Compound; Symmetry; Case; Method; Result; measured
Mg2PBr; Cm; ε_biaxial = -3%, strain plane (11-20) in the ordered-cell basis; DFT-PBE; "lattice constant a 7.197 Å; lattice constant b 4.373 Å; lattice constant c 7.330 Å"; -
SnGeSiN4; Cc; -; DFT-PBEsol; "lattice constant a 6.890 Å; lattice constant b 9.930 Å; lattice constant c 5.954 Å; density 5.492 g/cm³; mean distance to the nearest neighbour 1.800 Å; β of the conventional cell 125.1 °"; -
Cd4STe2Se; Pmm2; Ag substituting for Cd (next to 2 Se and 2 Te), 12.5% Ag; DFT (LDA); "lattice constant a 4.319 Å; lattice constant b 8.441 Å; lattice constant c 6.300 Å; mean distance from the doped site to its 4 nearest neighbours 2.622 Å; change in volume per atom -1.760 %"; -
Ti2TaVSi4; Pmm2; Nb substituting for V, 1 in 4; DFT-PBE; "lattice constant a 3.540 Å; lattice constant b 7.489 Å; lattice constant c 4.458 Å; mean distance from the doped site to its 12 nearest neighbours 2.820 Å; change in volume per atom 1.212 %"; -
Y2BiSbO7; Imma; -; DFT-PBE; "lattice constant a 7.506 Å; lattice constant b 7.653 Å; lattice constant c 10.82 Å; density 6.629 g/cm³; mean distance to the nearest neighbour 2.134 Å; mean distance from Sb to its 6 nearest neighbours 2.001 Å"; -
Sr2CuO3; Immm; -; DFT-PBEsol; "lattice constant a 3.484 Å; lattice constant b 3.915 Å; lattice constant c 12.48 Å; density 5.594 g/cm³; mean distance to the nearest neighbour 2.117 Å; shortest distance between two atoms 1.931 Å"; a = 12.72, b = 3.904, c = 3.496 Å (orthorhombic chain cuprate, powder X-ray diffraction, on the paper's own axes)
Hf2V2GeSi; P4mm; -; DFT-PBEsol; "lattice constant a 3.639 Å; lattice constant c 7.158 Å"; -
Na2Zn2AsSb; P4mm; -; DFT-PBEsol; "lattice constant a 4.257 Å; lattice constant c 7.251 Å"; -
In2GaSb3; Pm; Te substituting for Sb (site 2 of 6), 1 in 12; DFT-r2SCAN; "lattice constant a 7.913 Å; lattice constant b 4.562 Å; lattice constant c 11.16 Å; mean distance from the doped site to its 4 nearest neighbours 2.908 Å; change in volume per atom 1.486 %"; -
Hf6ZrN7 (hafnium zirconium nitride); C2/m; C substitutional on N (site 2 of 4), x_C = 14.3%; DFT-PBE; "lattice constant a 10.21 Å; lattice constant b 4.560 Å; lattice constant c 7.205 Å; mean distance from the doped site to its 6 nearest neighbours 2.266 Å; change in volume per atom 1.114 %"; -
SnSiO4; Cmmm; -; DFT-PBEsol; "lattice constant a 6.275 Å; lattice constant b 6.437 Å; lattice constant c 2.956 Å"; -
tetragonal PbTiO3; P4mm; N substitutional on O (1-fold site), x_N = 5.56%; DFT-PBE; "lattice constant a 3.830 Å; lattice constant c 4.760 Å; mean distance from the doped site to its nearest neighbour 1.824 Å; change in volume per atom -0.852 %"; -